Calculated properties

| Compound | Space group | System | measured | Method | Remark | Result |
|---|---|---|---|---|---|---|
| A15 IrV3 | - | - | a = 4.79 Å (A15) | r²SCAN0 | - | lattice constant a 4.718 Å |
| CaB3O3(OH)5·4H2O | P21/c | - | - | BLYP | - | bulk modulus B_0 21 GPa |
| B2 RhSc | Pm-3m, cubic | - | formation enthalpy = -189 kJ/mol | r²SCAN | - | formation energy from the elements -1.1 eV/atom |
| NiAs-type SnPt | - | - | formation enthalpy = -117 kJ/mol (give or take 0.022, at 298 K, by direct calorimetry) | OFR2 | - | formation energy from the elements -0.6 eV/atom |
| NiPS3 | C2/m, monoclinic | - | a = 5.808, b = 10.095, c = 6.63 Å (powder X-ray diffraction, on the paper's own axes) | B3LYP | it relaxed far from the starting structure | lattice constant a 5.956 Å; lattice parameter b 10.316 Å; cell parameter along the c axis 11.371 Å; angle β between lattice vectors a and c 99.82 ° |
| NaSi3BO8 | P-1, triclinic | - | - | r²SCAN | - | energy of cohesion 6.25 eV/atom |
| La3Se4 | I-43d, cubic | - | formation enthalpy = -1.984 eV/atom (298 K) | HSE06+D3 | - | formation energy from the elements -2.4 eV/atom |
| galena (PbS) | Fm-3m, cubic | r2SCAN+rVV10 optimized structure | refractive index = 4.3 (at 632 nm, 298 K) | r²SCAN+rVV10 with independent particles and r²SCAN+rVV10's gap | at long wavelengths | n 3.83; double refraction 0.000 |
| hexagonal close-packed Zr | - | - | bulk modulus = 95.3 GPa (polycrystal, ultrasonic interferometry) | BEEF-vdW | - | bulk modulus B_0 95 GPa |
| tetragonal Be12Ti | - | - | - | vdW-DF-cx | - | formation energy from the elements -0.1 eV/atom |
| HgSO4 | Pmn21 | - | volume = 12.59 Å³/atom (diffraction) | SCAN | - | mean atomic volume 13 A^3/atom |
| K3GdF6 | P21/c | - | - | r²SCAN+rVV10 | with HSE06's ε∞ | maximum Gamma-point phonon wavenumber with the LO-TO correction 465 cm⁻¹ |
| K2S | Fm-3m, cubic | r2SCAN+rVV10 optimized structure | - | G0W0 from PBE | - | computed bandgap energy 4.1 eV |
| hexagonal MnHoO3 | P6_3cm, hexagonal | - | ordered moment = 3.5 μB (hexagonal YMnO3 type, for Mn, neutron diffraction) | HSE06 | 4f moments left out | Mn spin moment 3.24 μB |
| PbCsI2Br | Pnma, orthorhombic | - | - | HSE06 | - | formation energy from the elements -1.2 eV/atom |
| BaV2O6·H2O | P2_12_12_1, orthorhombic | - | - | PBE+U, Reuss's bound, as under hydrostatic pressure | - | bulk modulus B_0 19 GPa |